First-principles data

GGA-PBEsol gives the point defect Bi_Hg (site 2 of 2) in MgHgZnS₃ (P3m1, no. 156) (substituted fraction x = 1/8) (remark: doubtful: the moment doesn't fit the electron count, so bands are partly filled on this k-mesh) a theoretical widest DOS gap near the Fermi level EF of 0.816 eV and a theoretical energy gap between occupied and unoccupied states of 0.000 eV.

HSE06 hybrid DFT predicts that AcCuTeO₆ (P312, no. 149) has a theoretical widest DOS gap near the Fermi level EF of 2.605 eV, a theoretical energy gap between occupied and unoccupied states of 2.605 eV and a maximum site-projected spin moment of 1.105 μ_B.

r2SCAN+D3(BJ)-ATM gives a neutral Li vacancy in LiSc2NbN4 (Fmm2) (32-atom cell) (remark: doubtful: the moment doesn't fit the electron count, so bands are partly filled on this k-mesh) a theoretical widest DOS gap near the Fermi level EF of 0.638 eV and a theoretical energy gap between occupied and unoccupied states of 0.000 eV.

HSE06 hybrid DFT predicts that ordered In₀.₆₂₅Al₀.₃₇₅As (Cm, no. 8) has a theoretical widest DOS gap near the Fermi level EF of 1.201 eV and a theoretical energy gap between occupied and unoccupied states of 1.201 eV.

r2SCAN+rVV10 gives VGaO3 (P63/mmc) a theoretical widest DOS gap near the Fermi level EF of 0.514 eV and a theoretical energy gap between occupied and unoccupied states of 0.514 eV.

HSEsol gives the point defect Au_Ag in AgVF₆ (R-3, no. 148) (substituted fraction x = 1/4) a theoretical widest DOS gap near the Fermi level EF of 1.922 eV and a theoretical energy gap between occupied and unoccupied states of 1.922 eV.

DD-r2SCANH gives the neutral point defect Vac_Sn in Cs₂SnBr₄I₂ (I4/mmm, no. 139) (36-atom host supercell) a theoretical widest DOS gap near the Fermi level EF of 2.417 eV and a theoretical energy gap between occupied and unoccupied states of 2.417 eV. As measured, Cs2SnBr4I2 (alloy, Fm-3m) has a band gap of 1.63 eV (film, from diffuse reflectance spectra).

AM05 predicts that the neutral point defect In_Tl in K₂TlInO₄ (P2/m, no. 10) (32-atom host supercell) has a theoretical widest DOS gap near the Fermi level EF of 1.441 eV and a theoretical energy gap between occupied and unoccupied states of 1.441 eV.

v2-sregTM gives Rb substituting for K (12-fold site) in K3CrO8 (I-42m) (1 in 6) a theoretical widest DOS gap near the Fermi level EF of 1.992 eV and a theoretical energy gap between occupied and unoccupied states of 1.992 eV.

M11 predicts that the neutral point defect Oᵢ in ordered Sn₀.₂₅Ge₀.₇₅O₂ (C2/m, no. 12) (36-atom host supercell) has a theoretical widest DOS gap near the Fermi level EF of 9.753 eV and a theoretical energy gap between occupied and unoccupied states of 9.753 eV.

GW (G0W0 from PBEsol) predicts that the neutral point defect Vac_O (3-fold site) in ordered Zr₀.₇₅Ti₀.₂₅O₂ (I-42m, no. 121) (24-atom host supercell) has a theoretical widest DOS gap near the Fermi level EF of 2.584 eV and a theoretical energy gap between occupied and unoccupied states of 1.796 eV.

GGA-PBEsol predicts that a neutral Se interstitial in Mg3Cd3S2Se4 (P3m1) (36-atom cell) has a theoretical widest DOS gap near the Fermi level EF of 1.112 eV and a theoretical energy gap between occupied and unoccupied states of 1.112 eV.

r2SCAN0 predicts that I (C2, no. 5) has a theoretical widest DOS gap near the Fermi level EF of 2.339 eV and a theoretical energy gap between occupied and unoccupied states of 2.339 eV. Measurements on I (phase not stated) find a band gap of 1.3 eV (approximate).

DD-r2SCANH gives the point defect S_O (next to 2 Bi) in Bi₆MoO₁₂ (R-3, no. 148) (substituted fraction x = 1/24) (remark: doubtful: the cells may differ in a second way, such as a distortion that only some of them made, so their differences needn't come from the stated change) a theoretical widest DOS gap near the Fermi level EF of 3.361 eV and a theoretical energy gap between occupied and unoccupied states of 3.361 eV.

HSE06 hybrid DFT predicts that FrNa₂Cu₃P₂ (R-3m, no. 166) has a theoretical widest DOS gap near the Fermi level EF of 1.196 eV and a theoretical energy gap between occupied and unoccupied states of 1.196 eV.

HSE06 hybrid DFT gives Sc substituting for Zn in ilmenite-type ZnSnO3 (R-3) (1 in 8) a theoretical widest DOS gap near the Fermi level EF of 3.179 eV and a theoretical energy gap between occupied and unoccupied states of 0.000 eV. In experiments on undoped ZnSnO3 (R-3), the optical gap is 3.7 eV (at an unstated temperature, by optical absorption).

HSE06 hybrid DFT predicts that Lu substituting for Y (6-fold site) in Y3RuO7 (C2221) (1 in 12) (remark: not the ground state) has a theoretical widest DOS gap near the Fermi level EF of 2.118 eV, a theoretical energy gap between occupied and unoccupied states of 2.118 eV, a total spin moment ms of the cell of 12 μ_B and a maximum site-projected spin moment of 1.860 μ_B.

HISS+SOC gives In₄Al₄As₅Sb₃ (Cm, no. 8) a theoretical widest DOS gap near the Fermi level EF of 0.995 eV and a theoretical energy gap between occupied and unoccupied states of 0.995 eV.

DD-r2SCANH predicts that the point defect Sr_Mg in wurtzite MgTe (P6₃mc, no. 186) (substituted fraction x = 1/24) has a theoretical widest DOS gap near the Fermi level EF of 4.080 eV and a theoretical energy gap between occupied and unoccupied states of 4.080 eV. In the lab, undoped MgTe (β, wurtzite, P63mc) shows a band gap of 3.49 eV (direct).

GW (G0W0 from r2SCAN) gives the point defect Nb_Si (site 2 of 2) in α-Si₃N₄ (substituted fraction x = 1/24) a theoretical widest DOS gap near the Fermi level EF of 2.719 eV and a theoretical energy gap between occupied and unoccupied states of 1.974 eV. In the lab, undoped Si3N4 (P31c) shows an optical gap of 5.6 eV (powder, diffuse reflectance edge).

HSE06 hybrid DFT predicts that Sb substituting for Hg (next to 4 Te) in CdHg2STe2 (Imm2) (1 in 10) has a theoretical widest DOS gap near the Fermi level EF of 0.645 eV and a theoretical energy gap between occupied and unoccupied states of 0.000 eV.

HSE06 hybrid DFT predicts that the neutral point defect Vac_Rb in RbMg₄Bi₃ (P4/mmm, no. 123) (32-atom host supercell) has a theoretical widest DOS gap near the Fermi level EF of 1.002 eV and a theoretical energy gap between occupied and unoccupied states of 0.000 eV.

HSE06 hybrid DFT gives In substituting for Al (next to 1 As and 3 P) in Al3B2P4As (Cm) (1 in 21) (remark: doubtful: the cell isn't fully relaxed) a theoretical widest DOS gap near the Fermi level EF of 1.216 eV and a theoretical energy gap between occupied and unoccupied states of 1.216 eV.

HSE06 hybrid DFT gives the point defect Ba_Sr (site 3 of 3) in delta-SrSiO₃ (substituted fraction x = 1/6) a theoretical widest DOS gap near the Fermi level EF of 6.219 eV and a theoretical energy gap between occupied and unoccupied states of 6.219 eV.